Calculated properties

Calculations on CuSn (P2_1/m, monoclinic) with HSE06 yield an electronic density of states near the Fermi level (within about 0.2 eV) of 0.289 states/eV per atom and an average vF of 12.16 10⁵ m/s.
With r2SCAN, we obtain for sodium aluminate (NaAlO2) (I-42d, tetragonal) (using the NaGaO2 cell parameters) (remark: without LO-TO splitting) a highest optical phonon frequency at Γ of 787 cm⁻¹.
With HSEsol, we obtain for Ir2Si (Fm-3m, cubic) (remark: without LO-TO splitting) a highest optical phonon frequency at Γ of 397 cm⁻¹.
Calculations on TaCoGe (P4/nmm, tetragonal) with r2SCAN+rVV10 yield an electronic density of states near the Fermi level (within about 0.2 eV) of 0.360 states/eV per atom.
With PBEsol, we obtain for Co4P4SeS3 (R3, rhombohedral) a mean atomic volume of 13.0 Å³/atom.
With PBEsol, we obtain for BaInP (P3m1) (remark: without LO-TO splitting) a highest optical phonon frequency at Γ of 230 cm⁻¹.
With PBEsol, we obtain for AlTiZnGa (Pmmm, orthorhombic) an electronic density of states near the Fermi level (within about 0.2 eV) of 0.291 states/eV per atom, an average vF of 6.545 10⁵ m/s, a GH of 82.23 GPa, a Hill Young's modulus EH of 200.1 GPa, a directionally averaged bare plasma frequency of 5.107 eV and an orientationally averaged ρλ figure of merit of 14.23 10⁻¹⁶ Ω m².
With BEEF-vdW, we obtain for BaCaOSe (P6_3mc, hexagonal) (remark: without LO-TO splitting) a highest optical phonon frequency at Γ of 522 cm⁻¹.
With PET-OMat-S (machine-learned potential), we obtain for Sn3Ge2SiN8 (R3m) a formation energy per atom of 0.06 eV atom⁻¹.
Calculations on Hf3CuZn2 (P4/mmm) with PBEsol (remark: without LO-TO splitting) yield a highest optical phonon frequency at Γ of 174 cm⁻¹.
Calculations on NbPt (P2/m) with SCAN+rVV10 yield a formation energy per atom of -0.89 eV atom⁻¹.
With optB88-vdW, we obtain for WTiSi3C5 (P3m1) a formation energy per atom of 0.00 eV atom⁻¹.
Calculations on La2Fe2O3S2 (I4/mmm) with PET-OMat-S (machine-learned potential) yield a softest optical mode frequency at q = 0 (negative if unstable) of 59.68 cm⁻¹.
With r2SCAN, we obtain for Ti2In (Cmcm, orthorhombic) (-1.5% (001) biaxial strain) a softest optical mode frequency at q = 0 (negative if unstable) of 23.00 cm⁻¹.
Calculations on InSb-IV (Cmcm) (-1.2% uniaxial strain along [100]) with LDA yield an electronic density of states near the Fermi level (within about 0.4 eV) of 0.376 states/eV per atom.
Calculations on In2GaAsP2 (Cm, monoclinic) with PET-OMat-S (machine-learned potential) (remark: without LO-TO splitting) yield a highest optical phonon frequency at Γ of 329 cm⁻¹.
With PBEsol, we obtain for RbK2InCl4 (P2/m, monoclinic) (-0.75% (001) biaxial strain) a strain energy of 0.247 meV atom⁻¹ and an average in-plane stress (tensile positive) of -0.168 GPa.
Calculations on L21 MnIr2Al with HSE06 yield a softest optical mode frequency at q = 0 (negative if unstable) of 160.3 cm⁻¹.
With PBEsol, we obtain for Au3SnBi2 (I4/mmm, tetragonal) a formation energy per atom of -0.04 eV atom⁻¹.
With r2SCAN, we obtain for Cu2HgSiSeTe3 (Cm, monoclinic) (uniaxial [100] strain of -3.6%) a strain energy of 6.868 meV atom⁻¹ and a uniaxial normal stress (compression negative) of -2.317 GPa.
Calculations on Fr2CsH3 (I4/mmm) (on the lattice of Fr2RbH3) with HSE06 yield a theoretical energy band gap of 2.87 eV.
Calculations on Au6LiAg (Cmmm, orthorhombic) with r2SCAN+D3(BJ)-ATM yield an electronic density of states near the Fermi level (within about 0.2 eV) of 0.272 states/eV per atom.
Calculations on Sr2LaFe3O9 (P-3m1, trigonal) with r2SCAN+rVV10 yield an electronic density of states near the Fermi level (within about 0.4 eV) of 0.218 states/eV per atom, a spin polarization near EF of -10.11 % and a max. atomic spin moment ms of 3.414 μ_B. Experiment gives Sr2LaFe3O9 (P-3c1) an ordered moment of 2.53 μB (for Fe, 5 K, neutron powder diffraction).
Calculations on K2CdGeSe4 (I-4, tetragonal) with r2SCAN yield an a-axis length of 7.570 Å, a lattice parameter c of 8.586 Å, a volumetric mass density of 3.909 g cm⁻³ and a nearest-neighbor distance averaged over all atoms of 2.653 Å.
Calculations on layered LiMoO2 (R-3m, rhombohedral) (at 4 GPa) with PBEsol (remark: without LO-TO splitting) yield a highest optical phonon frequency at Γ of 666 cm⁻¹.
With PBEsol, we obtain for BeGaAlSe4 (I-4) a mean atomic volume of 22.0 Å³/atom.
Calculations on LiVF6 (Fm-3m, cubic) with r2SCAN yield a mean atomic volume of 13.5 Å³/atom.
With r2SCAN, we obtain for antimony pentasulfide (Sb2S5) (C2/c, monoclinic) a volumetric mass density of 3.781 g cm⁻³, a nearest-neighbor distance averaged over all atoms of 2.426 Å, an a-axis length of 15.48 Å, a b of 6.988 Å, a lattice parameter c of 6.953 Å and a conventional unit cell angle β of 109.5 deg. Experiment gives Sb2S5 (amorphous) a density of 4.12 g/cm³.
Calculations on LaAuGa6 (P4/mmm, tetragonal) with r2SCAN+SOC yield a mean atomic volume of 19.6 Å³/atom.
With r2SCAN+D4, we obtain for LuLiSSe (R-3m, rhombohedral) a hole effective mass mh* harmonically averaged over directions of 0.580 mₑ.
Calculations on Sr4GeTe5 (I4/mmm, tetragonal) with PBEsol yield an electron effective mass m* of 0.17 mₑ.
Calculations on K2SeCl4 (I4/mmm, tetragonal) with WC (remark: without LO-TO splitting) yield a highest optical phonon frequency at Γ of 264 cm⁻¹.